Calculations on IrPtBe2 (Fm-3m) with PBE yield a crystal density of 15.07 g/cm3, a decomposition energy ΔEd (compound minus competing phases) of -55 meV/atom, an atomization energy per atom of 5.78 eV/atom and a DOS(EF) of 0.19 per eV per atom.
With r2SCAN, we obtain for Pd4Bi (I4/m, tetragonal) a crystal density of 12.59 g/cm3, a decomposition energy ΔEd (compound minus competing phases) of 3 meV/atom, an atomization energy per atom of 3.95 eV/atom and a DOS(EF) of 0.51 per eV per atom.
With our DFT code (r2SCAN), we obtain for N/Cl co-terminated diamond (111) (66.7% N, 33.3% Cl, ε = −2%) an IP of 6.54 eV and a χ of 2.15 eV.
With PBE, we obtain for the (311) facet of NaCl-type ScC (terminated at a different atomic plane) a surface energy per unit area of 0.77 J/m^2.
Calculations on the (0001) facet of KTh3As4 (R-3m, rhombohedral) with r2SCAN yield a surface energy per unit area of 0.49 J/m^2.
Calculations on CsBaSb (Pnma, orthorhombic) with r2SCAN+rVV10 yield a formation energy of -1.02 eV/atom.
With PBE, we obtain for the (110) facet of NiCu2Zn (P4/mmm, tetragonal) (ISPIN = 1) a surface energy per unit area of 1.68 J/m^2.
Calculations on UCoGa5 (P4/mmm, tetragonal) with r2SCAN yield a crystal density of 8.93 g/cm3, a decomposition energy ΔEd (compound minus competing phases) of -29 meV/atom, an atomization energy per atom of 3.86 eV/atom and a DOS(EF) of 0.46 per eV per atom. Experiment gives UCoGa5 (P4/mmm) a density of 8.88 g/cm³ (HoGa5Co type, single crystal, X-ray density, X-ray diffraction).
With r2SCAN, we obtain for ZrCoAs (Pnma) (remark: the magnetic order is undecided) a largest site-resolved magnetic moment of 0.39 μB, a volume magnetization μ0M of 0.00 T, an absolute spin polarisation at the Fermi level of 0.0 % and an E(lowest non-FM order) − E(FM) of -2 meV per magnetic atom.
With PBE, we obtain for the (110) facet of full-Heusler Ru2VSi a surface energy per unit area of 2.01 J/m^2.
Calculations on TiC on nitride planes Al·Al·Al·Al·Al·Al·Al·Al·Al·Al·Al·Al·Al on GaN at −2% strain, Al in channel plane 6 with our DFT code (PBE) (remark: planes in order from the GaN) yield a barrier height (mean) of 2.20 eV, a minimum rumpling of a nitride plane of 0.61 Å, an electron gas depth of 18.4 Å and a subband spacing of 0.237 eV.
With PBE, we obtain for CaYNi4 (F-43m, cubic) a magnetization M of 0.00 Bohr magnetons per atom.
Calculations on Y2Os (I4/mcm) with PBE yield a crystal density of 8.29 g/cm3, a decomposition energy ΔEd (compound minus competing phases) of 44 meV/atom, an atomization energy per atom of 5.80 eV/atom and a DOS(EF) of 0.73 per eV per atom.
With r2SCAN, we obtain for the (011) surface of Ca2YMg4Ge4 (Immm) a surface energy per unit area of 0.66 J/m^2.
With r2SCAN, we obtain for Co2PtCu (P-3m1, trigonal) a formation energy of -0.11 eV/atom.
Calculations on Y2In (P63/mmc, hexagonal) with PBE yield a magnetization M of 0.15 Bohr magnetons per atom.
With HSE06, we obtain for orthorhombic BeSiN2 (Pna21) a magnetization M of 0.00 Bohr magnetons per atom.
Calculations on Sc2Pd2Pb (P4/mbm, tetragonal) with PBEsol yield an average volume per atom of 19.0 Å³ per atom.
With r2SCAN, we obtain for AcInGe (Imma, orthorhombic) a formation energy of -0.69 eV/atom.
With r2SCAN+rVV10, we obtain for stumpflite (PtSb) an average volume per atom of 20.6 Å³ per atom. Experiment gives it a volume of 20.10 Å³/atom (diffraction).
With r2SCAN, we obtain for MgNiP (Pnma, orthorhombic) a formation energy of -0.65 eV/atom.
Calculations on Al-doped 4H-SiC (10^18 cm⁻³) grown at 1600 °C with an anion share of 0.8 with VASP (PBEsol with hybrid band edges) yield a log₁₀ of the hole density in cm⁻³ of 15.89, an EA − EV of 0.354 eV, a log10 of the compensating charge density in e/cm³ of 13.45 and a solute supersaturation Δμ of -0.959 eV.
With r2SCAN, we obtain for TaSi2 (I4/mmm) a formation energy of -0.38 eV/atom. In the lab, TaSi2 (C40, P6222) shows a formation enthalpy of -27.7 kcal/mol, or -0.4 eV/atom (298 K).
Calculations on CsCeTe4 (P4/nbm, tetragonal) (U: 5, valence: 3) with r2SCAN+U, with Ce³⁺ and U = 5 eV yield a r2SCAN+U energy of the highest occupied 4f state of -3.4 eV and a bottom of the unoccupied 4f states (r2SCAN+U) of 2.6 eV.